Calculated properties

rhombohedral YAuO<sub>2</sub> [#166] was studied in PBEsol, where its cell volume per atom equals 16.2 Å³/atom.
Within r2SCAN+SOC, cubic Ga<sub>4</sub>PN<sub>3</sub> [#221] is found to have a cell volume per atom of 11.4 Å³/atom.
orthorhombic Sn<sub>2</sub>Mg<sub>2</sub>S<sub>3</sub>Se [#25] was studied in PBEsol, where its cell volume per atom equals 28.4 Å³/atom.
Within BEEF-vdW, rhombohedral GeSi<sub>6</sub>C [#160] (+1.6% [1-100] uniaxial strain) is found to have a cell volume per atom of 18.6 Å³/atom.
cubic CrMn<sub>2</sub>Ga [#225] (+1.2% isotropic strain within the (001) plane) was studied in r²SCAN (remark: doubtful: the run may have ended in a false, metastable or unconverged electronic or spin state), where its cell volume per atom equals 15.4 Å³/atom.
Within optPBE-vdW, monoclinic BeZn<sub>2</sub>Ge<sub>3</sub>As<sub>6</sub> [#5] is found to have a cell volume per atom of 22.7 Å³/atom.
Within r2SCAN+D3(BJ)-ATM+SOC, LaAg4Ga2 [I4/mmm] is found to have a cell volume per atom of 19.1 Å³/atom.
Within TM, cubic perovskite SrSiO<sub>3</sub> (-1.5% [110] uniaxial strain) is found to have a cell volume per atom of 9.8 Å³/atom. As measured, unstrained SrSiO3 (C2/c) has a volume of 14.87 Å³/atom (293 K, diffraction).